Computed values

1. NbTaC2 [P4/mmm]: AM05 lowest optical phonon frequency at Γ (imaginary shown as negative) 183.1 1/cm
2. WCo2Ni2Si7 [R3m], +0.5% biaxial strain in the (0001) plane: GFN1-xTB (tight binding) (remark: doubtful: it relaxed to a cell whose proportions differ from the given one's by over 8%) volume 15.6 A^3/atom
3. Ti2Ni2InP [R3m], on the lattice of Ti2Ni2AlP: HSEsol calculated band gap 0.42 eV
4. SnSiGe2 [R3m], +3% biaxial strain in the (0001) plane: PBE length of lattice vector a 4.301 angstrom, c 20.30 angstrom, ρ 4.475 g/cc, average nearest-neighbor distance 2.523 angstrom, minimum first-shell coordination distance d_min of Si 2.428 angstrom, distance from Si to its farthest first-shell neighbor 2.582 angstrom
5. magnesium metagermanate [Cm]: rigid-ion Morse (force field) volume 10.9 A^3/atom; vs lab value: MgGeO3 (C2/c): volume = 10.88 Å³/atom (293 K, diffraction)
6. MnNi2 [I4/mmm]: SevenNet-l3i5 (machine-learned potential) (remark: not the ground state) bulk modulus K 221 GPa
7. B1 indium nitride, on the lattice of ScN: PBE+SOC calculated E_g^dir 1.710 eV; vs lab value: unstrained InN (wurtzite, P63mc): band gap = 0.7 eV (298 K, approximate)
8. cubic PbTiO3 [Pm-3m]: PBE+U volume 12.6 A^3/atom; vs lab value: PbTiO3 (P4mm): volume = 12.63 Å³/atom (diffraction)